Computed values

1. Ti3Co3GeSi2 (P-62m), at 12 GPa: LDA electronic density of states near the Fermi level (within about 0.2 eV) 0.698 states/eV per atom
2. Ti4VCN4 (Immm): PBEsol electronic density of states near the Fermi level (within about 0.2 eV) 0.451 states/eV per atom
3. PdSnSb2 (R3m, no. 160), +2.25% shear, axes [11-20] and [1-100]: LAK electronic density of states near the Fermi level (within about 0.2 eV) 0.367 states/eV per atom, ⟨vF⟩ 7.482 10⁵ m/s
4. fcc Ru, under 4 GPa: r2SCAN electronic density of states near the Fermi level (within about 0.2 eV) 1.035 states/eV per atom, relative enthalpy ΔH (vs. HCP) 130.8 meV atom⁻¹
5. Cu2Sb (P4/nmm): PBE electronic density of states near the Fermi level (within about 0.2 eV) 0.317 states/eV per atom
6. Ca2CuFeO4 (P4/mmm, no. 123), +2.4% equibiaxial strain in (001): RPBE electronic density of states near the Fermi level (within about 0.2 eV) 0.264 states/eV per atom, degree of spin polarisation around EF -46.31 %, largest on-site spin moment 3.090 μ_B
7. WReS4 (P-6m2, no. 187): optB88-vdW electronic density of states near the Fermi level (within about 0.2 eV) 0.560 states/eV per atom, degree of spin polarisation around EF 13.55 %, largest on-site spin moment 0.340 μ_B
8. AuAg2Sn (Fm-3m, no. 225), using the LiAg2Sn cell parameters: PBE electronic density of states near the Fermi level (within about 0.2 eV) 0.273 states/eV per atom, ⟨vF⟩ 11.40 10⁵ m/s
9. Co3Pd (C2/m), no spin: PBEsol electronic density of states near the Fermi level (within about 0.2 eV) 2.494 states/eV per atom, ⟨vF⟩ 1.956 10⁵ m/s
10. VNI, nanosheet, using the TaNI cell parameters: PW91 electronic density of states near the Fermi level (within about 0.2 eV) 0.954 states/eV per atom
11. MgSiAs2 (P3m1, no. 156): PBE electronic density of states near the Fermi level (within about 0.2 eV) 0.224 states/eV per atom, ⟨vF⟩ 2.648 10⁵ m/s
12. Cu5FBr4 (I4/mmm, no. 139): PBEsol (remark: doubtful) electronic density of states near the Fermi level (within about 0.2 eV) 0.092 states/eV per atom
13. Co3Ag3Sn2 (R3m, no. 160), ferromagnetic: WC electronic density of states near the Fermi level (within about 0.2 eV) 0.867 states/eV per atom, degree of spin polarisation around EF -52.69 %, largest on-site spin moment 1.741 μ_B
14. Pd2Ni2GeSi3 (Pm), -0.75% biaxial strain in the (010) plane: r2SCAN electronic density of states near the Fermi level (within about 0.2 eV) 0.243 states/eV per atom, strain energy per atom 1.036 meV atom⁻¹, average in-plane stress (σxx + σyy)/2 (tensile > 0) -1.596 GPa
15. L11 NiCu (R-3m): LDA (remark: doubtful) electronic density of states near the Fermi level (within about 0.2 eV) 0.801 states/eV per atom
16. rock-salt TiN, ε_[111] = +0.8%, uniaxial: LDA electronic density of states near the Fermi level (within about 0.2 eV) 0.396 states/eV per atom, ⟨vF⟩ 7.399 10⁵ m/s, strain energy per atom 0.832 meV atom⁻¹, uniaxial normal stress (compression negative) 3.586 GPa
17. MoC (Cmcm): PBEsol electronic density of states near the Fermi level (within about 0.2 eV) 0.507 states/eV per atom, ⟨vF⟩ 5.811 10⁵ m/s
18. Ta3Ru2 (P4/mmm, no. 123), -1% equibiaxial strain in (100): PBE electronic density of states near the Fermi level (within about 0.2 eV) 0.913 states/eV per atom
19. NbZrSi4 (F222, no. 22), under 2.5 GPa: PBE electronic density of states near the Fermi level (within about 0.2 eV) 0.223 states/eV per atom
20. α′-Ag3In: revPBE+D3(BJ) electronic density of states near the Fermi level (within about 0.2 eV) 0.282 states/eV per atom, ⟨vF⟩ 12.74 10⁵ m/s
21. YVO3 (P63/mmc, no. 194): PBEsol electronic density of states near the Fermi level (within about 0.2 eV) 0.342 states/eV per atom, degree of spin polarisation around EF 54.51 %, largest on-site spin moment 1.570 μ_B, relative energy vs. the Pnma polymorph 105.9 meV atom⁻¹; vs observed: YVO3 (low-temperature perovskite phase (below 75 K), Pnma): ordered moment 1.72 μB (single crystal, for V, neutron diffraction magnetic refinement)
22. LiMg7 (P-6m2, no. 187): AM05 electronic density of states near the Fermi level (within about 0.2 eV) 0.386 states/eV per atom
23. Ti2AlN (P63/mmc), -2.4% biaxial strain in the (0001) plane: PW91 electronic density of states near the Fermi level (within about 0.2 eV) 0.459 states/eV per atom
24. Pb2Si3C4Ge (P3m1, no. 156), -0.75% equibiaxial strain in (0001): rev-vdW-DF2 electronic density of states near the Fermi level (within about 0.2 eV) 0.151 states/eV per atom, strain energy per atom 1.899 meV atom⁻¹, average in-plane stress (σxx + σyy)/2 (tensile > 0) -2.620 GPa